Simulation summary

Formula & Space group & Case & Functional & Remark & Result & experimental value \\
\hline
FeB-type TiSi & Pnma & -0.8% biaxial strain in the (100) plane & r²SCAN & - & lattice parameter a 6.548 Å; cell length b 3.606 Å; c-axis length 4.948 Å; mass density 4.319 g/cm3; average nearest-neighbor distance 2.462 Å; shortest bond length from Si to its first coordination sphere 2.378 Å & TiSi (Pnma): a = 6.55, b = 3.64, c = 4.99 Å (published cell of synthetic TiSi, on the paper's own axes); unstrained TiSi (orthorhombic, Pnma): density 4.34 g/cm³ (printed as specific gravity) \\
In2SeS & P3m1 & - & r²SCAN+D3(BJ) & - & atomic volume 27.9 Å^3/atom & - \\
ordered Mg0.5Zn0.5S & R3m, rhombohedral & (0001) biaxial strain, ε = -4.5% & r²SCAN & - & lattice parameter a 3.725 Å; c-axis length 19.77 Å; mass density 3.226 g/cm3; average nearest-neighbor distance 2.325 Å; shortest bond length from Mg to its first coordination sphere 2.365 Å; d_max from Mg to its first coordination shell 2.436 Å & - \\
MnAg2SnTe4 & I-42m & - & HSE06 & doubtful & computed electronic band gap 0.60 eV & - \\
PbMg2CdZn2Se6 & Cm, monoclinic & - & r²SCAN & - & atomic volume 26.3 Å^3/atom & - \\
AgZn2InSe4 & I-42m, tetragonal & (001) biaxial strain, ε = -4.5% & AM05 & - & computed min. direct gap 0.406 eV & - \\
Cd3Zn4S6Se & R3m, rhombohedral & - & PBEsol & - & Debye characteristic temperature from elastic data 272.1 K & - \\
Ni2Co3Pd & P-6m2, hexagonal & (11-20) biaxial strain, ε = -1% & PET-OMat-S (machine-learned potential) & - & energy relative to the unstrained structure 2.347 meV atom⁻¹; mean in-plane stress σ_∥ (positive = tensile) -3.199 GPa & - \\
ordered In0.25Al0.75Sb & P3m1, trigonal & (11-20) biaxial strain, ε = +2% & PBEsol+D3(BJ) & - & computed electronic band gap 0.37 eV & - \\
Ba2Sb & Fm-3m, cubic & - & r²SCAN+D3(BJ) & - & density of states within about 0.2 eV of the Fermi energy 0.669 states/eV per atom; mean Fermi velocity ⟨v_F⟩ 3.843 10⁵ m/s; orientationally averaged unscreened plasma frequency 2.481 eV; directionally averaged resistivity–mean free path product 35.42 10⁻¹⁶ Ω m² & - \\
Ta3Rh5 & Cmmm, orthorhombic & (001) biaxial strain, ε = +1.6% & r²SCAN & - & lattice parameter a 7.683 Å; cell length b 8.250 Å; c-axis length 3.877 Å; mass density 14.29 g/cm3; average nearest-neighbor distance 2.666 Å; shortest bond length from Rh to its first coordination sphere 2.636 Å & - \\
MgHg2Te3 & Cmc21, orthorhombic & - & PET-OMAD-S (machine-learned potential) & - & G_Hill 10.20 GPa; E_Hill 28.08 GPa; ν (Hill average) 0.376; isotropic aggregate V_P 2.799 km s⁻¹; transverse wave speed c_T in a polycrystalline solid 1.248 km s⁻¹; Debye characteristic temperature from elastic data 129.2 K & - \\
TaRhIrAl & Pmmm, orthorhombic & - & rMS-RPBEl & - & density of states within about 0.2 eV of the Fermi energy 0.666 states/eV per atom; mean Fermi velocity ⟨v_F⟩ 4.093 10⁵ m/s & - \\
ZrAuGa & P63/mmc, hexagonal & - & PBEsol & - & atomic volume 17.7 Å^3/atom & - \\
In4Sb3N & P-43m & - & LDA & - & computed electronic band gap 0.00 eV & - \\
Sc2RuPd & P4/mmm, tetragonal & - & r²SCAN+SOC & - & atomic volume 17.0 Å^3/atom & - \\
Cu2HfP2 & P-3m1, trigonal & P = 8 GPa & r²SCAN & - & density of states within about 0.2 eV of the Fermi energy 0.106 states/eV per atom & - \\
MgSnPAs & I212121, orthorhombic & - & HSE12 & - & computed electronic band gap 1.93 eV & - \\
MgBeZn2Te4 & R3m, rhombohedral & (10-10) biaxial strain, ε = -2.4% & MACE-MPA-0 (machine-learned potential) & - & energy relative to the unstrained structure 9.103 meV atom⁻¹; mean in-plane stress σ_∥ (positive = tensile) -2.106 GPa & - \\
AlSiP & P3m1, trigonal & [0001] axis strained uniaxially by -4.5% & LDA & - & energy relative to the unstrained structure 21.04 meV atom⁻¹; stress along the uniaxial loading direction (positive for tension) -7.401 GPa & - \\
LaAuSi & Pmmm, orthorhombic & - & PBEsol & - & density of states within about 0.2 eV of the Fermi energy 0.454 states/eV per atom; G_Hill 45.57 GPa; E_Hill 118.0 GPa; orientationally averaged unscreened plasma frequency 3.368 eV; directionally averaged resistivity–mean free path product 21.62 10⁻¹⁶ Ω m²; ν (Hill average) 0.295 & - \\
Y3As2Se & C2/m & - & LDA & - & density of states within about 0.4 eV of the Fermi energy 0.277 states/eV per atom & - \\
ZrTaIr2 & Pm, monoclinic & - & PBEsol & - & resistivity ρ at 300 K 29.3 μΩ-cm & - \\
BaS2 & Immm, orthorhombic & (010) biaxial strain, ε = +3.6% & r²SCAN & - & energy relative to the unstrained structure 13.43 meV atom⁻¹; mean in-plane stress σ_∥ (positive = tensile) 1.873 GPa & - \\
ZrMoSe3Te & P3m1, trigonal & - & HSE06 & - & density of states within about 0.2 eV of the Fermi energy 0.262 states/eV per atom & - \\
CsTlIn2I4 & P2/m, monoclinic & - & HSE06 & - & computed electronic band gap 2.66 eV & - \\
RuNiCuAl3 & P4mm, tetragonal & - & optB88-vdW & - & atomic volume 13.2 Å^3/atom & - \\
BeHg2Te3 & P3m1 & - & rev-vdW-DF2 & - & atomic volume 31.2 Å^3/atom & - \\
Mo3Rh & Fm-3m, cubic & - & HISS & - & lowest q = 0 optical phonon frequency ν_opt (minus sign if imaginary) -212.8 cm^-1 & - \\
VSn3S5Se3 & Pm & - & rVV10+SOC & - & total magnetic moment per atom 0.05 Bohr magnetons per atom & - \\
IrPtAl2 & Pmmm & - & PBEsol & - & ν (Hill average) 0.325; isotropic aggregate V_P 5.090 km s⁻¹; transverse wave speed c_T in a polycrystalline solid 2.594 km s⁻¹; Debye characteristic temperature from elastic data 360.2 K & - \\
CrNiP & P-62m, hexagonal & - & PBEsol & - & total magnetic moment per atom 0.37 Bohr magnetons per atom & CrNiP (Pnma): saturation moment per atom 0.272 μB (polycrystal, 4.2 K, SQUID magnetometry) \\